DFT results

According to HISS, fluorite-type nickel disilicide (+0.75% (110) biaxial strain) (remark: without LO-TO splitting) has a top optical phonon of 351 cm-1.
At the PBEsol level, trigonal Cd₅ZnSe₃Te₃ (space group P3m1, #156) (remark: without LO-TO splitting) shows a top optical phonon of 216 cm-1.
According to PBEsol, trigonal sodium lithium beryllium antimonide (NaLiBe₂Sb₂) (space group P3̄m1, #164) (+2.4% uniaxial strain parallel to [112̄0]) (remark: without LO-TO splitting) has a top optical phonon of 470 cm-1.
At the HISS level, orthorhombic AlCoRhNi intermetallic (space group Pmmm, #47) (remark: doubtful: it relaxed to a cell whose proportions differ from the given one's by over 8%; without LO-TO splitting) shows a top optical phonon of 316 cm-1.
According to r2SCAN, CoAuBi3 (space group P21/m) (-1% biaxial strain in the (001) plane) (remark: without LO-TO splitting) has a top optical phonon of 239 cm-1.
At the PBEsol level, rhombohedral sodium yttrium sulfide (NaYS₂) (space group R3̄m, #166) (remark: without LO-TO splitting) shows a top optical phonon of 272 cm-1. In experiments on it, the highest zone-centre phonon is 279 cm⁻¹ (powder, Raman).
At the r2SCAN level, trigonal scandium aluminum nitride (ScAl₂N₃) (space group P3m1, #156) (pressure: 12 GPa) (remark: without LO-TO splitting) shows a top optical phonon of 846 cm-1.
At the r2SCAN level, orthorhombic NaYSeTe (space group I2₁2₁2₁, #24) (remark: doubtful: it relaxed to a cell whose proportions differ from the given one's by over 8%; without LO-TO splitting) shows a top optical phonon of 226 cm-1.